| compound | symmetry | functional | remark | V/N [Å³/atom] | lab value |
|---|---|---|---|---|---|
| AlB2-type ScB₂ | - | SCAN | - | 10.0 | volume = 10.08 Å³/atom (diffraction) |
| cubic vacancy-ordered double perovskite Rb₂TeI₆ | - | vdW-DF-cx | - | 42.8 | - |
| CsCl-type ScRu | - | revTPSS | - | 16.1 | volume = 16.43 Å³/atom (diffraction) |
| Pb₂V₂O₅(SeO₃)₂ | P-1 | HSEsol | - | 13.7 | volume = 14.04 Å³/atom (293 K, diffraction) |
| AgNbO3 | Pbcm | MS2 | - | 12.2 | volume = 12.15 Å³/atom (292 K, diffraction) |
| MnGeO₃ | Pbca | HSE06+D3 | D3 may have made this false | 12.0 | volume = 12.07 Å³/atom (diffraction) |
| ErPdSb | F-43m | BLYP | - | 24.8 | - |
| CaPtO3 | Cmcm | revTPSS | - | 11.5 | volume = 11.40 Å³/atom (diffraction) |